First-principles data

compound & space group & experiment & functional & remark & result \\
\hline
CuGd₂RbSe₄ & Cmcm & - & r2SCAN+rVV10 & - & band gap pressure coefficient -36.3 meV/GPa; theoretical band-gap deformation potential dE_g/d ln V 1.83 eV; theoretical rate of change of the minimum vertical gap with the natural logarithm of volume 1.23 eV; logarithmic derivative of the magnetic moment with respect to volume 0.01; bulk modulus B 50.4 GPa \\
InVF6 & Fm-3m & - & r2SCAN+U & - & band gap pressure coefficient -7.7 meV/GPa; theoretical band-gap deformation potential dE_g/d ln V 0.82 eV; theoretical rate of change of the minimum vertical gap with the natural logarithm of volume 0.52 eV; logarithmic derivative of the magnetic moment with respect to volume 0.04; bulk modulus B 105 GPa \\
HgCs₂SiTe₄ & I4̄2m & - & r2SCAN+rVV10 & - & band gap pressure coefficient -109 meV/GPa; theoretical band-gap deformation potential dE_g/d ln V 2.11 eV; theoretical rate of change of the minimum vertical gap with the natural logarithm of volume 1.38 eV; bulk modulus B 19.3 GPa \\
Bi₂₅O₃₈ & P1 & - & r²SCAN & - & band gap pressure coefficient -15.6 meV/GPa; theoretical band-gap deformation potential dE_g/d ln V 0.63 eV; bulk modulus B 40.4 GPa \\
TeSe & P1 & - & r2SCAN+rVV10 & - & band gap pressure coefficient -183 meV/GPa; theoretical band-gap deformation potential dE_g/d ln V 3.37 eV; theoretical rate of change of the minimum vertical gap with the natural logarithm of volume 3.93 eV; bulk modulus B 18.4 GPa \\
scheelite-type VLuO₄ & - & VLuO4 (I41/amd): pressure slope of the gap = 18.9 meV/GPa (by optical absorption, on a single crystal), bulk modulus = 147 GPa (powder, high-pressure X-ray diffraction in methanol-ethanol) & r²SCAN & - & band gap pressure coefficient 2.1 meV/GPa; theoretical band-gap deformation potential dE_g/d ln V -0.34 eV; theoretical rate of change of the minimum vertical gap with the natural logarithm of volume -0.34 eV; bulk modulus B 165 GPa \\
B₂TeO₅ & C2/c & - & r2SCAN+rVV10 & - & band gap pressure coefficient -151 meV/GPa; theoretical band-gap deformation potential dE_g/d ln V 2.61 eV; theoretical rate of change of the minimum vertical gap with the natural logarithm of volume 2.95 eV; bulk modulus B 17.4 GPa \\
Y₂Tl₃SbS₆ & C2/m & - & r2SCAN+rVV10 & - & band gap pressure coefficient -44.0 meV/GPa; theoretical band-gap deformation potential dE_g/d ln V 2.28 eV; theoretical rate of change of the minimum vertical gap with the natural logarithm of volume 1.25 eV; bulk modulus B 51.9 GPa \\
NiMgF₅ & P2₁/c & - & r2SCAN+U & - & band gap pressure coefficient 10.5 meV/GPa; theoretical band-gap deformation potential dE_g/d ln V -0.72 eV; theoretical rate of change of the minimum vertical gap with the natural logarithm of volume -0.71 eV; logarithmic derivative of the magnetic moment with respect to volume 0.38; bulk modulus B 68.4 GPa \\
C₁₀H₂₂N₄O₁₀ & C2 & - & r2SCAN+rVV10 & - & band gap pressure coefficient -14.4 meV/GPa; theoretical band-gap deformation potential dE_g/d ln V 0.43 eV; theoretical rate of change of the minimum vertical gap with the natural logarithm of volume 0.21 eV; bulk modulus B 29.9 GPa \\
HfOSe & P2₁3 & - & r²SCAN & - & band gap pressure coefficient -9.7 meV/GPa; theoretical band-gap deformation potential dE_g/d ln V 1.36 eV; theoretical rate of change of the minimum vertical gap with the natural logarithm of volume 0.52 eV; bulk modulus B 141 GPa \\
HfVO4F & C2/m & - & r²SCAN & - & band gap pressure coefficient 12.0 meV/GPa; theoretical band-gap deformation potential dE_g/d ln V -1.60 eV; bulk modulus B 133 GPa \\
TbNbO4 & C2/c & - & r²SCAN & 4f levels left out & band gap pressure coefficient -7.6 meV/GPa; theoretical band-gap deformation potential dE_g/d ln V 1.13 eV; bulk modulus B 149 GPa \\
HgCa₂As₂ & Cmc2₁ & - & r2SCAN+rVV10 & - & band gap pressure coefficient 35.6 meV/GPa; theoretical band-gap deformation potential dE_g/d ln V -1.56 eV; theoretical rate of change of the minimum vertical gap with the natural logarithm of volume -1.56 eV; bulk modulus B 43.8 GPa \\
FeKSe₂ & C2/c & - & r2SCAN+rVV10 & - & band gap pressure coefficient -43.0 meV/GPa; theoretical band-gap deformation potential dE_g/d ln V 0.89 eV; theoretical rate of change of the minimum vertical gap with the natural logarithm of volume 0.78 eV; logarithmic derivative of the magnetic moment with respect to volume 0.22; bulk modulus B 20.8 GPa \\
SnCs₂Te₄ & Pnma & - & r2SCAN+rVV10 & - & band gap pressure coefficient -56.0 meV/GPa; theoretical band-gap deformation potential dE_g/d ln V 0.91 eV; theoretical rate of change of the minimum vertical gap with the natural logarithm of volume 0.56 eV; bulk modulus B 16.3 GPa \\